Simulation summary

NbTiSiGe (Pmm2) by DFT-PBEsol → atomic volume 15.4 Å³ per atom
zirconium chloronitride (ZrNCl), atomically thin sheet, +1.5% in-plane uniaxial strain perpendicular to the shortest lattice vector, other dimensions fixed by DFT-PBEsol → strain energy per atom 1.710 meV/atom, in-plane uniaxial stress (+ tensile, − compressive) 2.235 N/m
Na2CoTi3O8 (R3, No. 146) by PBE+U → atomic volume 12.7 Å³ per atom
Lu<sub>2</sub>Ge<sub>2</sub>O<sub>5</sub> (P-3m1) by rVV10 → atomic volume 14.5 Å³ per atom
AlIn<sub>2</sub>AsSb<sub>2</sub> (P3m1) by DFT-PBE → density of states N(E) averaged over approximately E<sub>F</sub> ± 0.2 eV 0.043 states/eV per atom
ZnMgSi<sub>2</sub>N<sub>4</sub> (P2<sub>1</sub>), [001] axis strained uniaxially by -4.5% by DFT (LDA) → calculated minimum vertical band gap 3.853 eV
SrSnO3 (Cmcm) by DFT-PBE → atomic volume 13.8 Å³ per atom; vs observed: SrSnO3 (Pnma): volume 13.07 Å³/atom (diffraction)
Hf<sub>2</sub>LaKO<sub>6</sub> (I-42m) by DFT-PBEsol → wavenumber of the lowest-lying optical phonon at the Brillouin zone centre (negative if imaginary) -90.73 cm-1